DFT results

AlY4S3 (No. 65) was studied in SOGGA, where its density of states within about 0.4 eV of the Fermi level equals 0.382 states/eV per atom. Within DFT-r2SCAN, a (11-20)-oriented Ga2In2N3As surface (No. 160) (5.3 Å thick film) is found to have an electron affinity of 4.6 eV. a (110)-oriented Ag2O3 surface (No. 43) (12.1 Å thick film) was studied in DFT-r2SCAN, where its mean distance to the nearest neighbour equals 1.984 Å, its distance between the film's outermost nuclei equals 11.11 Å and its shortest distance between two atoms equals 1.948 Å. Within DFT-r2SCAN, a slab model of the (10-10) surface of RhSr6Sb2 (thickness ≈ 8 Å, indices referred to the ordered cell, Na substituted for the outermost Sr) is found to have a work function of 2.3 eV. Within DFT-HSE06, CuRuYLa (No. 216) (remark: doubtful: it includes the strain energy of another functional's geometry) is found to have a formation energy of -0.3 eV per atom. Within DFT-HSE06, B20 NiSi (P213) (remark: doubtful: it includes the strain energy of another functional's geometry) is found to have a formation energy of -0.4 eV per atom. Experimentally, NiSi (Pnma) has a formation enthalpy of -86.3 kJ/mol, or -0.447 eV/atom. A two-dimensional (2D) nanosheet of Zr2HfSe3Te3 was studied in r2SCAN+SOC, where its density of states within about 0.4 eV of the Fermi level equals 0.170 states/eV per atom. Within DFT-PBEsol, Au4YLa3Ge4 (No. 12) is found to have a volume of 23 Å³ per atom. a (001)-oriented CrGe2 surface (No. 62) (4.1 Å thick film) was studied in DFT-HSE06, where its magnetic moment equals 1.2 μB per atom. Mg_Sc in Ir3ScB2 (No. 191) (doped with 11.1% magnesium) was studied in DFT-r2SCAN (remark: doubtful: the cells may differ in a second way, such as a distortion that only some of them made, so their differences needn't come from the stated change), where its lattice constant a equals 5.519 Å, its lattice constant c equals 2.911 Å, its mean distance from the doped site to its 20 nearest neighbours equals 3.117 Å and its change in volume per atom equals -0.571 %. Within DFT (LDA), a neutral Se-on-I antisite in Mo3Se3I (R-3) (28-atom cell, from the pure elements) (remark: doubtful: it includes the strain energy of another functional's geometry) is found to have a formation energy of 0.6 eV. Within HISS, a (11-20)-oriented Ga3Co4Mg surface (No. 166) (6.1 Å thick film) is found to have a calculated band gap of 0.0 eV. Within GFN1-xTB (tight binding), Pt3SnSSe7 (No. 156) is found to have a density of states within about 0.4 eV of the Fermi level of 0.436 states/eV per atom. Cd2Re5MnGe4 (No. 65) was studied in MACE-MPA-0 (machine-learned potential) (remark: not the ground state), where its formation energy equals 0.4 eV per atom. Within SevenNet-0 (machine-learned potential), neutral v_S (site 5 of 9) in ordered Hf0.6Zr0.4S1.8Se0.2 (No. 156) (45-atom supercell, referenced to the pure elements) (remark: doubtful: it includes the strain energy of another functional's geometry) is found to have a formation energy of 2.4 eV. GaZn3Ba (No. 107) was studied in DFT-PBEsol (remark: without LO-TO splitting), where its highest zone-center phonon equals 175 cm⁻¹. Within WC, AlNi2O4 (No. 141) is found to have a density of states within about 0.4 eV of the Fermi level of 0.582 states/eV per atom, a spin polarisation near the Fermi level of 58.74 % and a largest spin moment on one atom of 1.195 μB. Within DFT-PBEsol, Ti4Hf3N7 (No. 166) is found to have a formation energy of -1.9 eV per atom. Pb substituting for Mg in MgWPt2 (P4/mmm) (1 in 8) was studied in r2SCAN-L, where its density of states within about 0.4 eV of the Fermi level equals 0.527 states/eV per atom. a (101)-oriented GaFe2Ti3 surface (No. 123) (8.3 Å thick film) was studied in DFT-PBEsol, where its surface energy equals 2.5 J/m². ZnK4AsP (No. 160) was studied in DFT-PBEsol (remark: doubtful), where its static dielectric constant equals 9. Within DFT-PBEsol, a (010)-oriented HfCu2Tl2Se4 surface (No. 12) (5.8 Å thick film) is found to have an electron affinity of 3.8 eV. Within DFT-PBEsol, a (11-20)-oriented Al4CoRhRu2 surface (No. 160) (6.2 Å thick film) is found to have a density of states within about 0.2 eV of the Fermi level of 0.895 states/eV per atom. ordered In0.1Ga0.1Al0.8As0.8Sb0.2 (No. 6) was studied in DFT-HSE06, where its formation energy equals -0.5 eV per atom. Within PET-OMAD-S (machine-learned potential), Au2ScMg (No. 194) is found to have a lowest optical phonon at the zone centre (negative if imaginary) of 50.52 cm⁻¹. Pb3TiO5 (P21) was studied in DSH, where its calculated widest gap near the Fermi level equals 4.122 eV and its calculated gap between filled and empty levels equals 4.122 eV. A two-dimensional (2D) nanosheet of NbZrSe4 (No. 10) (number of layers: 1) was studied in rev-vdW-DF2, where its calculated band gap equals 0.0 eV. Within DFT-PBEsol, Al2B5N7 (R3m) is found to have an elastic constant C13 of 94.79 GPa, an elastic constant C33 of 808.1 GPa, an elastic constant C44 of 151.7 GPa, a Poisson's ratio (Hill average) of 0.219 and a Vickers hardness (empirical estimate) of 31.06 GPa. a (001)-oriented ZrF4 surface (No. 14) (3.8 Å thick film) was studied in MACE-MPA-0 (machine-learned potential), where its surface energy equals 0.3 J/m². AlRh2Mg (No. 225) was studied in DFT-HSE06 (remark: doubtful), where its density of states within about 0.4 eV of the Fermi level equals 0.260 states/eV per atom. Within DFT-HSE06, MoTa2O6 (No. 12) is found to have a largest spin moment on one atom of 2.166 μB. A slab model of the (110) surface of Fe2MnGe (thickness ~8 Å, Ru replacing the outermost Fe atoms) was studied in DFT-PBEsol (remark: doubtful), where its work function equals 4.8 eV.